Simulation summary

When ThFeAsN (No. 129) is calculated with r2SCAN, the magnetic moment is 0.0 μB per atom. We ran r2SCAN+U+rVV10 on Rb3Mn2I8 (R-3m) and found that its magnetic moment is 0.7 μB per atom. We ran r2SCAN on BiU$_{2}$N$_{2}$ (No. 139) and found that its magnetic moment is 0.6 μB per atom. When CuV$_{2}$O$_{6}$ (No. 15) is calculated with r2SCAN+U, the magnetic moment is 0.0 μB per atom. When Mn$_{3}$Ni$_{4}$Sn (No. 166) is calculated with r2SCAN, the magnetic moment is 0.0 μB per atom. When Fe$_{2}$NiAl (No. 71) is calculated with r2SCAN, the magnetic moment is 1.4 μB per atom. When Fe2NiAl (inverse Heusler, Hg2CuTi type, F-43m) is measured, the saturation moment per atom is 1.115 μB (SQUID magnetometry). We ran r2SCAN+rVV10 on Sr$_{2}$SeBr$_{2}$F (No. 72) and found that its magnetic moment is 0.0 μB per atom. When Pb2PaBr8 (C2/m) is calculated with r2SCAN+rVV10, the magnetic moment is 0.1 μB per atom. When CoCu (No. 156) is calculated with r2SCAN, the magnetic moment is 0.9 μB per atom. We ran r2SCAN+rVV10 on K$_{2}$RuBr$_{6}$ (No. 12) and found that its magnetic moment is 0.0 μB per atom. When LaScTcO$_{6}$ (No. 5) is calculated with r2SCAN, the magnetic moment is 0.1 μB per atom. When HfTiN (No. 156) is calculated with r2SCAN, the magnetic moment is 0.1 μB per atom.